crystal  space group  case  functional  remark  result  experiment
CaK2Se2  P-3m1  -  RS-DDH  -  calculated smallest direct gap 3.561 eV  -
Ca2HFBr2  P-4m2  -  MVS  -  calculated smallest direct gap 5.319 eV  -
RbAlBiH  P3m1  -  hybrid DFT (HSE06)  -  calculated smallest direct gap 1.220 eV  -
NaScAs2O7  C2  (001) in-plane biaxial strain of +1%  PBE0-1/3  -  calculated smallest direct gap 7.405 eV  -
Cu2ZnSiS4  Pc  -4.5% biaxial strain in the (001) plane  evGW0@PBEsol  -  calculated smallest direct gap 2.635 eV  unstrained Cu2ZnSiS4 (wurtz-stannite, Pmn21): smallest direct gap = 3.32 eV (300 K)
PbHfS3  Pm-3m  -  hybrid DFT (HSE06)  -  calculated smallest direct gap 1.679 eV  -
Sr4Te3S  Pm-3m  +2% uniaxial deformation along [001]  PBE0  -  calculated smallest direct gap 3.490 eV  -
anticotunnite Li2O  -  +1.5% uniaxial deformation along [001]  r²SCAN-L  -  calculated smallest direct gap 6.151 eV  -
Bi2TeO6  Cmce  -  DFT (PBEsol)  -  calculated smallest direct gap 1.339 eV  -
Ga4TaNb3O16  C2  -3.6% uniaxial strain along [001]  DD-r²SCANH  -  calculated smallest direct gap 5.469 eV  -
HfO2  Pbcn  +0.75% uniaxial strain along [001]  hybrid DFT (HSE06)  -  calculated smallest direct gap 6.422 eV; energy relative to the unstrained cell 0.446 meV/atom; uniaxial stress, positive in tension 1.788 GPa  unstrained HfO2 (monoclinic, P21/c): smallest direct gap = 5.61 eV (powder, 300 K, diffuse reflectance)
Cs6OSe2  P-3m1  at the lattice parameters of Rb6OSe2  r²SCAN0  -  calculated smallest direct gap 4.430 eV  -
Ag4Cd2SnGeS8  Pm  under 3 GPa  BEEF-vdW  -  calculated smallest direct gap 0.731 eV  -
Sr3CaO4  Pm-3m  -  LC-ωPBE  -  calculated smallest direct gap 10.29 eV  -
KBe2F5  C2  -  r²SCANh  -  calculated smallest direct gap 9.132 eV  -
PtTl2F6  P-3m1  -  r²SCANh  doubtful: the step to a band edge, which was taken from another method's bands, may not hold here  calculated smallest direct gap 3.601 eV; median energy of the optical transitions 8.179 eV  -
PbAg2GeO4  I222  under 8 GPa  vdW-DF-C09  -  calculated smallest direct gap 1.177 eV  -
ZrS3  P21/m  under +2.25% shear between [001] and [010]  DFT (r2SCAN)  -  calculated smallest direct gap 1.516 eV  unstrained ZrS3 (ZrSe3 type, P21/m): smallest direct gap = 2.57 eV (single crystal, E perpendicular to b, optical absorption)
CS2  P42/mnm  under 0.5 GPa  HSE12s  -  calculated smallest direct gap 3.666 eV  -
Co4P4Se3S  R3  (11-20) in-plane biaxial strain of +3%  SCAN0  -  calculated smallest direct gap 2.955 eV  -
BaAu2HfS4  I222  at the lattice parameters of BaAu2HfSe4  DFT (r2SCAN)  -  calculated smallest direct gap 2.192 eV  -
N2O  Pnma  at 2 GPa  DD-RSH-CAM  -  calculated smallest direct gap 10.80 eV  -
CsCdAs3O6  R3  -  PBEsol+D3(BJ)  -  calculated smallest direct gap 2.653 eV  -
Pb2Zn2SeTe3  P-4m2  at the lattice parameters of Cd2Zn2SeTe3  GW (G0W0@HSE06)  -  calculated smallest direct gap 1.228 eV; median energy of the optical transitions 4.720 eV  -